DFT results

PET-OMat-S (machine-learned potential) run on ordered CsCuBr2.5I0.5 (No. 42) finished: volume = 34.6 Å³ per atom
r²SCAN run on MoSi2-type Au2Al finished: density of states within about 0.2 eV of the Fermi level = 0.226 states/eV per atom, mean Fermi velocity = 12.27 10⁵ m/s
PBE run on MoZr2SiO8 (P-42m), at 7.5 GPa finished: density of states within about 0.4 eV of the Fermi level = 0.265 states/eV per atom
GFN1-xTB (tight binding) run on C (carbon), sheet, +1% in-plane uniaxial strain perpendicular to the shortest lattice vector, other dimensions fixed finished: lowest optical phonon at the zone centre (negative if imaginary) = 773.1 cm⁻¹
spline MEAM (force field) run on open-framework silicon (Si24), under 8 GPa finished: volume = 18.5 Å³ per atom; vs experiment: Si (Fd-3m) at ambient pressure: volume 20.02 Å³/atom (diffraction)
PBEsol run on Y2ScAlN4 (R3m) finished: volume = 12.0 Å³ per atom
PET-OMat-S (machine-learned potential) run on TaMoGeSi3 (No. 38) finished: bulk modulus = 177 GPa
PBE run on fcc niobium (remark: doubtful: the cell is unstable against strain in DFT) finished: elastic constant C11 = -18.53 GPa, elastic constant C12 = 255.5 GPa, elastic constant C44 = -51.55 GPa
MS2 run on Cs6CoZnCl10 (I-42m) finished: magnetic moment = 0.17 μB per atom
HSE06 run on KY2CuS4 (No. 63), under biaxial strain of -0.5% in the (001) plane finished: computed smallest direct gap = 1.994 eV
CHGNet 0.3.0 (machine-learned potential) run on NbWSi4 (No. 12) finished: volume = 14.3 Å³ per atom
LDA run on demicheleite-(Cl) (bismuth sulfochloride), under biaxial strain of +1% in the (001) plane finished: electron effective mass = 0.38 electron masses